compound  space group  case  functional  remark  result  lab value
Ge2Bi2Te5  Cm  -  DFT-PBEsol  -  cell volume per atom 31.3 Å3/atom  -
ordered Si0.5Ge0.5  P21  -  DFT-r2SCAN  -  lattice constant a 11.10 Å; cell length b 5.550 Å; length of lattice vector c 11.10 Å  -
PdAu (110)  P4/nmm  8.1 Å film  DFT-r2SCAN  doubtful: it includes the strain energy of another functional's geometry  γ_surf 1.44 J/m2  -
pyrite iron disulphide  Pa-3  -  PET-OMat-S (machine-learned potential)  -  cell volume per atom 13.0 Å3/atom  volume = 13.24 Å³/atom (diffraction)
CoNi4 (001)  C2/m  15.7 Å film  DFT-r2SCAN  -  electron work function 4.55 eV  -
indium monosulfide  P63/mmc  -  r2SCAN+D3(BJ)  -  harmonic average of the effective mass of holes over crystal directions 0.352 mₑ  -
ordered Al0.5In0.5GaO3  R3  -  DFT-PBEsol  -  enthalpy of formation -2.14 eV per atom  -
ScInGa2O6  R3  -  DFT (LDA)  doubtful: it includes the strain energy of another functional's geometry  enthalpy of formation -2.51 eV per atom  -
Mg2AgLa  Fm-3m  -  DFT-r2SCAN  -  polycrystalline Poisson's ratio ν (Hill average) 0.336; polycrystalline longitudinal sound velocity 3.671 km s⁻¹; S-wave velocity of the polycrystalline material 1.826 km s⁻¹; elastic Debye temperature θ_D 212.5 K  -
InGa2Al3P6  Cm  -  DFT-PBE  -  harmonic average of the effective mass of holes over crystal directions 0.273 mₑ; polycrystalline shear modulus in the Voigt-Reuss-Hill approximation 45.16 GPa; polycrystalline Young's modulus (Hill) 113.2 GPa; maximum zone-centre phonon frequency ω_max of the modelled cell 418.0 1/cm; mixing energy relative to GaAlP2 and InAlP2 in the R3m structure -1.595 meV per atom; polycrystalline Poisson's ratio ν (Hill average) 0.253  -
MnNi3  -  film, in (111) orientation,, about 8 Å thick, with Co for the outermost Ni  WC  -  density of states within about 0.2 eV of the Fermi energy 1.224 states/eV per atom; spin polarisation near the Fermi level -28.61 %; largest atomic spin magnetic moment 3.389 μ_B  -
CuSn4 (110)  Ccce  11.1 Å film  DFT-PBEsol  -  density of states within about 0.2 eV of the Fermi energy 0.463 states/eV per atom  -